Compound	Symmetry	Case	Method	Result	experiment
orthorhombic NbZr₂Ge₂	Immm	-	DFT-r2SCAN	formation energy -0.68 eV atom⁻¹	-
CmHf6N9	R-3	-	DFT-r2SCAN	highest magnetic moment on any atom 6.53 μ_B; saturation magnetization 0.00 T; FM stabilisation energy against the most favourable competing order -1 meV per magnetic atom	-
rhombohedral ordered Cd₀.₅Zn₀.₅GeO₃	R3̄	-	DFT-HSE06	calculated minimum direct band gap 4.00 eV; calculated fundamental gap including spin–orbit effects 3.82 eV	-
rhombohedral VMg₂B₄	R3̄m	-	DFT-r2SCAN	highest magnetic moment on any atom 0.84 μ_B; saturation magnetization 0.00 T; absolute spin polarisation at the Fermi level 0.00 %; FM stabilisation energy against the most favourable competing order -53 meV per magnetic atom	-
hexagonal Al₄SrO₇	P6₃/m	-	DFT-r2SCAN	cell volume per atom 11.2 Å^3/atom	Al4SrO7 (C2/c): volume 13.03 Å³/atom (diffraction)
full-Heusler VRu₂Ge	-	-	DFT-PBEsol	formation energy -0.37 eV atom⁻¹	-
CuGaTeS	Cc	(20-1) surface	DFT-r2SCAN	surface energy 0.41 J/m²	-
IrPt14CuSi8	P-42m	-	OFR2	ρ 14.68 g/cc; DOS at E_F 0.30 per eV per atom	-
Ni3CoO4	R-3m	-	r2SCAN+U	OH adsorption free energy 1.41 eV; overpotential for water oxidation to O₂ 0.58 V; ΔG(OH* → O*) 1.81 eV; absolute difference between 1.6 eV and the free energy change of the OH-to-O step 0.21 eV	-
cubic ordered K₂Hg₀.₇₅Cd₀.₂₅Te	Pm3̄m	-	r2SCAN+rVV10	ρ 4.62 g/cc; cohesive energy E_c 2.17 eV atom⁻¹	-
monoclinic TcCdAg₂₃Sb₇O₃₂	C2	-	DFT-r2SCAN	formation energy -0.79 eV atom⁻¹	-
tetragonal MgCa₃Te₄	I4/mmm	-	HSE06 with spin-orbit coupling	E_g,dir − E_g (HSE06+SOC) 0.14 eV; HSE06 band gap reduction due to spin-orbit coupling 0.30 eV	-
Sm18Si4As17	R-3m	-	DFT-r2SCAN	ρ 6.85 g/cc; formation energy with respect to competing phases 32 meV/atom; DOS at E_F 0.11 per eV per atom	-
L10 TiGa	P4/mmm	(110) surface, sites: 2	the study of adsorption in the RPA (on RPBE's orbitals and structures)	ΔE_RPA(top − best non-top site) for CO 0.26 eV	-
tetragonal Ga₂MgGeP₄	I4̄	-	r2SCAN+rVV10	shear modulus 44 GPa; Young's modulus (Y) 113 GPa	-
cubic Al₂Ca₃Ge₃O₁₂	Ia3̄d	-	DFT-PBEsol	bulk modulus K 147 GPa	-
monoclinic AlMgF₅(102̄)	C2/c	-	DFT-r2SCAN	surface energy 0.65 J/m²	-
LuB3C3	P-62m	-	DFT-HSE06	calculated energy band gap 1.06 eV	-
cubic Al₁₂Nb	Im3̄	-	DFT-r2SCAN	magnetic moment per atom 0.00 μ_B/atom	-
orthorhombic LiMgGeO₅B	Pbam	-	DD-RSH-CAM with spin-orbit coupling	calculated energy band gap 7.78 eV	-
Ti4Cu15O	P-3	-	DFT-r2SCAN	ρ 7.90 g/cc; formation energy with respect to competing phases 104 meV/atom; cohesive energy E_c 4.24 eV atom⁻¹; DOS at E_F 0.49 per eV per atom	-
monoclinic Ni₃Sr₄O₁₀	P2₁/c	-	DFT-HSE06	calculated energy band gap 2.23 eV	-
tetragonal ZnCa₂H₆	P4₂/mnm	-	HSEsol	cell volume per atom 12.5 Å^3/atom	-
rhombohedral Ag₃F₄(112̄6)	R3̄m	-	r2SCAN+rVV10	surface energy 0.49 J/m²	-